Simulation summary

Task: estimate the optPBE-vdW result for L10 CoPt (space group P4/mmm).
Answer: density of states N(E) averaged over approximately EF ± 0.4 eV 1.236 states/eV per atom, spin polarisation near the Fermi level -59.52 % and largest local spin magnetic moment μ_spin 1.885 μ_B
Experimentally, it has an ordered moment of 1.7 μB (for Co, on a powder).

Q: What does r2SCAN give for the (110) surface of ScTiCo2 (space group Fm-3m) (8.5 Å film) (remark: doubtful)?
A: The density of states N(E) averaged over approximately EF ± 0.2 eV is 0.664 states/eV per atom, the spin polarisation near the Fermi level is -14.19 % and the largest local spin magnetic moment μ_spin is 1.060 μ_B.

Task: estimate the r2SCAN result for Cu₂GeSeTe₂(100) surface (space group No. 44) (6.4 Å slab).
Answer: ⟨dNN⟩ 2.439 Å, slab thickness d between the centres of the outermost atoms 4.608 Å and shortest interatomic distance d_min 2.349 Å

Task: estimate the PBEsol result for a neutral Ta vacancy in Ti8Ta2C5 (space group P-1) (30-atom cell, from the pure elements).
Answer: defect formation enthalpy ΔHf 4.28 eV